Q: What does HSE06 give for ScGe2SbTe5 [P3m1] (-3% biaxial strain in the (0001) plane)?
A: The calculated energy gap is 0.47 eV.

Task: estimate the PBE result for NaSnO3 [P4mm].
Answer: calculated energy gap 0.00 eV

Q: What does PBE0@PBE give for monoclinic hafnium dioxide (+3.6% shear, axes [001] and [010])?
A: The calculated energy gap is 6.62 eV.
In experiments on unstrained HfO2 (monoclinic, P21/c), the band gap is 6.0 eV (approximate).

Task: estimate the HSEsol result for NaInO2 (sodium indate) [R-3m].
Answer: calculated energy gap 2.09 eV
Measurements on NaInO2 (rhombohedral delafossite, R-3m) find a band gap of 3.9 eV (powder, diffuse reflectance spectroscopy).